Hf5Sn3 (P63/mcm): calculated and measured properties

Lattice constant c
- calculated, DFT-PBE: 5.727 Å
- calculated, RPBE: 5.778 Å
- calculated, r2SCAN+rVV10: 5.682 Å
- calculated, DFT-HSE06: 5.705 Å
- calculated, DFT-r2SCAN: 5.705 Å
- calculated, DFT (LDA): 5.599 Å
- calculated, OFR2: 5.662 Å
- calculated, optB88-vdW: 5.709 Å
- calculated, r2SCAN+D3: 5.676 Å
- calculated, DFT-PBEsol: 5.652 Å
- calculated, HSE06+D3: 5.617 Å
- calculated, PBE+D3: 5.667 Å
- calculated, PBE0: 5.705 Å
- calculated, vdW-DF3-opt2: 5.677 Å
- measured: 5.737 Å (diffraction)

Lattice constant a
- calculated, DFT (LDA): 8.272 Å
- calculated, OFR2: 8.359 Å
- calculated, rev-vdW-DF2: 8.388 Å
- calculated, r2SCAN+rVV10: 8.378 Å
- calculated, DFT-HSE06: 8.387 Å
- calculated, DFT-PBE: 8.445 Å
- calculated, DFT-PBEsol: 8.344 Å
- calculated, BLYP: 8.558 Å
- calculated, B3LYP: 8.49 Å
- calculated, RPBE: 8.511 Å
- calculated, optB88-vdW: 8.417 Å
- calculated, r2SCANh: 8.401 Å
- calculated, PBE0: 8.409 Å
- calculated, DFT-r2SCAN: 8.403 Å
- measured: 8.391 Å (diffraction)
- measured: 8.366 Å (powder X-ray diffraction)
- measured: 8.39 Å (Mn5Si3 type)
- measured: 8.333 Å (X-ray powder diffraction)

Volume
- calculated, r2SCAN+D4: 21.71 Å³/atom
- calculated, PET-OMATPES (a learned potential that was trained on r2SCAN), at its own relaxed structure and not DFT's: 21.76 Å³/atom
- calculated, DFT-PBE: 22.11 Å³/atom
- calculated, revPBE+D3: 21.3 Å³/atom
- calculated, r2SCAN+D3: 21.53 Å³/atom
- calculated, PBE0: 21.83 Å³/atom
- calculated, DFT-HSE06: 21.72 Å³/atom
- calculated, HSEsol: 21.31 Å³/atom
- calculated, BLYP: 23.03 Å³/atom
- calculated, DFT-PBEsol: 21.3 Å³/atom
- calculated, PBE+D3: 21.48 Å³/atom
- calculated, DFT-r2SCAN: 21.82 Å³/atom
- calculated, optB88-vdW: 21.89 Å³/atom
- calculated, AM05: 21.25 Å³/atom
- measured: 22.19 Å³/atom (diffraction)